First-principles data

According to PBE, K2NiF4-type Cs2CdCl4 has an E_form of -1.7 eV atom⁻¹. When Cs2CdCl4 (I4/mmm) is measured, the formation enthalpy is -1326 kJ/mol, or -1.963 eV/atom (powder, 298.1 K, solution calorimetry).

According to r2SCAN+U, BaMnO2 (space group P21/c) has a density of 5.46 g/cm^3.

At the r2SCAN level, Ba2Ni3Pd12Ag2 (space group R-3m) shows a site magnetic moment (max.) of 1.10 μ_B, a volume magnetization μ0M of 0.17 T, an unsigned degree of spin polarisation at EF of 51 % and an E(lowest non-FM order) − E(FM) of 38 meV per magnetic atom.

At the r2SCAN+U level, Sr10Mn7Re8O44 (space group R-3, #148) shows an atomic volume of 14 Å³/atom.

At the r2SCAN with independent particles and HSE06's gap, at 589 nm level, LaScSe3 (space group Pnma, #62) (gap: HSE06, wavelength: 589, thickness: 500) shows a refractive index n at 589 nm (below the direct band gap) of 3.09 and a birefringence at 589 nm (if below the direct band gap) of 0.120.

At the r2SCAN level, LuCo3Ni2 (space group P6/mmm) shows a magnetization M of 1.0 μB/atom.

At the a fit to the RPA's screening (on r2SCAN's bands) level, Na5AuAs2 (space group R-3m, #166) shows a range-separation parameter of 1.06 Å⁻¹.

According to r2SCAN+U, Mn2(CO3)(SO3) (space group R3) has an atomic volume of 11 Å³/atom.

According to r2SCAN, GdIrSn (space group P-62m) has an E_form of -0.9 eV atom⁻¹.

According to r2SCAN, ilmenite-type NiMnO3 (space group R-3) has a calculated minimum direct energy gap of 1.77 eV. When NiMnO3 (rhombohedral, R-3) is measured, the band gap is 2.2 eV (nanostructure, UV-visible absorption).

At the r2SCAN level, UTc2Si2 (space group I4/mmm) shows an atomic volume of 17 Å³/atom.

At the r2SCAN level, Fe6Rh2N (space group Cmmm, #65) shows a calculated energy band gap of 0.0 eV.

According to PBE, Li2BeCl4 (space group Ama2, #40) has an E_form of -1.7 eV atom⁻¹. Experimentally, Li2BeCl4 (phase not stated) has a formation enthalpy of -1320 kJ/mol (298 K).

According to r2SCAN, BiPtTe (space group P213, #198) has a calculated energy band gap of 0.0 eV. In the lab, BiPtTe (pyrite type) shows a band gap of 0 eV (a metal, no gap).

According to r2SCAN, EuOs3B2 (space group P6/mmm) has a magnetization M of 1.0 μB/atom.

At the r2SCAN level, UPt2 (space group Cmcm) shows a site magnetic moment (max.) of 1.89 μ_B, a volume magnetization μ0M of 0.00 T, an unsigned degree of spin polarisation at EF of 0.0 % and an E(lowest non-FM order) − E(FM) of -15 meV per magnetic atom.

At the PBE level, CrReMn2H2 (space group C2/m, #12) shows a density of 11.13 g/cm^3, a decomposition energy (negative if stable) of 47 meV per atom, a cohesion energy of 4.03 eV atom⁻¹ and a total density of states (TDOS) at EF of 0.50 per eV per atom.

At the r2SCANh level, TlBa2NbO6 (space group Fm-3m) shows a magnetization M of 0.0 μB/atom.

At the PBE level, ScHf2O6 (space group P42/mnm, #136) shows an atomic volume of 13 Å³/atom.

According to PBE, plattnerite (PbO2) has a density of 8.94 g/cm^3, a decomposition energy (negative if stable) of -2 meV per atom, a cohesion energy of 3.86 eV atom⁻¹ and a total density of states (TDOS) at EF of 0.09 per eV per atom. In the lab, it shows a density of 9.37 g/cm³ (tetragonal) and a cohesive energy of 970.7 kJ/mol (standard enthalpy of atomisation at 298 K).

According to r2SCAN with independent particles and HSE06's gap, CaSiN2 (space group I-42d) (gap: HSE06, wavelength: 589, thickness: 500) has an IPA optical dielectric constant of 4.35.

According to r2SCAN, Tl2Cd2Te3 (space group Cmc21, #36) has an atomic volume of 37 Å³/atom.

According to r2SCAN, VCrH3 (space group Cm) has a site magnetic moment (max.) of 2.40 μ_B, a volume magnetization μ0M of 0.00 T, an unsigned degree of spin polarisation at EF of 0.0 % and an E(lowest non-FM order) − E(FM) of -127 meV per magnetic atom.

At the r2SCAN+U+rVV10 level, Mn4AsBr5 (space group I-4, #82) shows a magnetization M of 0.0 μB/atom.

According to r2SCAN+rVV10, Cs2CuTaS4 (space group Fddd, #70) has a calculated minimum direct energy gap of 2.85 eV.

At the PBE level, CaCd2As2 (space group P-3m1, #164) shows a magnetization M of 0.0 μB/atom.

At the r2SCAN level, Rh4B (space group Cmcm, #63) shows a magnetization M of 0.0 μB/atom.

According to r2SCAN, LiMn3O6 (space group Immm, #71) has an E_form of -2.0 eV atom⁻¹.

According to PBE+U, Fe2O3 (space group Cmc21, #36) has an atomic volume of 16 Å³/atom. Experimentally, Fe2O3 (R-3c) has a volume of 10.04 Å³/atom (diffraction).

At the r2SCAN level, NaFe3H6 (space group C2/m, #12) (remark: the magnetic order is undecided) shows a magnetization M of 0.6 μB/atom.

At the PBE level, KB6 (space group Pm-3m, #221) shows an E_form of 0.0 eV atom⁻¹.

According to PBE, LiMgVO4 (space group Cmcm, #63) has an E_form of -2.5 eV atom⁻¹.